Calculated properties

According to GGA-PBE, Al₃Zn₅Li₁₂ (R3m) has a heat of formation of -0.2 eV/atom.
At the r²SCAN level, Fe₂CuLiS₄ (I4̄) shows a theoretical E_gap of 0.6 eV.
At the r²SCAN level, Ni₂YSi₂ (I4/mmm) shows a volumetric mass density of 5.89 g/cm3, an E_hull (compound itself excluded from the hull) of -69 meV atom⁻¹, an E_coh of 5.43 eV/atom and a DOS at the Fermi level of 0.58 per eV per atom.
According to r²SCAN, KTi4As5 (P-6m2) has a volumetric mass density of 5.09 g/cm3, an E_hull (compound itself excluded from the hull) of 52 meV atom⁻¹, an E_coh of 4.31 eV/atom and a DOS at the Fermi level of 0.63 per eV per atom.
At the r2SCAN+rVV10 level, WOsKO₆ (Ima2) shows a net spin moment of 0.0 Bohr magnetons per atom.
According to r2SCANh, lutetium tantalate (LuTaO₄) (P2₁2₁2) has a heat of formation of -3.5 eV/atom.
Measurements on Fe2O3 (maghemite (γ)) find a saturation moment per atom of 0.486 μB (0 K). According to GGA-PBE, ferric oxide (Fe₂O₃) (I4̄m2) has a net spin moment of 0.0 Bohr magnetons per atom.
According to r²SCAN, Te2SO7 (Pmn21) has a heat of formation of -1.2 eV/atom.
At the r2SCAN+U+rVV10 level, TcVBr₆ (P31m) shows a volumetric mass density of 4.65 g/cm3 and an E_hull (compound itself excluded from the hull) of -30 meV atom⁻¹.
At the r²SCAN level, Cu₂LiP (Cmcm) shows a volume per atom of 14 Å3/atom.
According to r²SCAN, B4AsP3 (P3m1) has a net spin moment of 0.0 Bohr magnetons per atom.
At the r²SCAN level, Be₃Ba₂O₅ (P4̄2₁m) shows a volume per atom of 15 Å3/atom.
At the r2SCAN+U level, Mn₅O₉ (C2/m) (remark: the magnetic order is undecided) shows a maximum local moment m_max of 3.30 μB, a saturation magnetization of 0.90 T, a Fermi-level spin polarization magnitude of 100 % and an E(lowest non-FM order) − E(FM) of -5 meV per magnetic atom.
At the HSEsol level, olivine-type Ca₂SiSe₄ shows a theoretical E_gap of 3.4 eV.
According to GGA-PBE, AlUSi (P6/mmm) has a maximum local moment m_max of 2.00 μB, a saturation magnetization of 0.00 T, a Fermi-level spin polarization magnitude of 0.0 % and an E(lowest non-FM order) − E(FM) of -4 meV per magnetic atom.
According to r²SCAN, lithium potassium tungstate (KLiWO₄) (P6₃) has a volume per atom of 17 Å3/atom.
According to r²SCAN, Ti2TcBe (Fm-3m) has a volume per atom of 14 Å3/atom.
According to r2SCAN+D4, C₆O₂N₄S₂ (P1̄) has a volumetric mass density of 1.94 g/cm3 and an E_hull (compound itself excluded from the hull) of 351 meV atom⁻¹.
According to r²SCAN, Mg₂EuSi₂ (P4/mmm) has a modulus of rigidity of 47 GPa and a Young's modulus E of 111 GPa.
When FeY6Sb2 (P-62m) is measured, the volume is 26.85 Å³/atom (diffraction). According to GGA-PBE, FeY₆Sb₂ (P6̄2m) has a volume per atom of 27 Å3/atom.
At the r²SCAN level, Rb2LiYP2 (P-4m2) shows a clamped-ion permittivity ε_∞ computed with the r2SCAN functional of 5.38.
According to HSE, ThHfO4 (C2/c) has a theoretical smallest valence-to-conduction band separation at the same k-point of 6.51 eV.
At the GGA-PBE level, HgNaOBr (Pmma) shows a heat of formation of -1.0 eV/atom.
At the r2SCAN+rVV10 level, MgNa₂Cl₄ (I4̄2d) shows a volume per atom of 25 Å3/atom.
At the r²SCAN level, BiXeBr₃ (Cmc2₁) shows a volume per atom of 42 Å3/atom.
According to r²SCAN, CsAgBr3 (Cmc21) has a net spin moment of 0.0 Bohr magnetons per atom.
According to HSE, Ag₂TlRbI₆ (P1) has a theoretical smallest valence-to-conduction band separation at the same k-point of 1.70 eV.
At the r2SCAN+U level, KPbFe2O3F3 (Pmc21) shows a theoretical smallest valence-to-conduction band separation at the same k-point of 2.84 eV.
At the HSE level, PbFCl-type lanthanum oxychloride shows a theoretical E_gap of 5.6 eV.
At the r²SCAN level, Al₂NiTa₅ (I4/mcm) shows a net spin moment of 0.0 Bohr magnetons per atom.
According to DD-RSH-CAM with spin-orbit coupling, Zn₂TeS (Pmc2₁) has an offset of the lowest direct gap above the band gap calculated with DD-RSH-CAM of 0.00 eV.
According to r²SCAN, AlCrTiC (P6̄m2) has a volume per atom of 13 Å3/atom.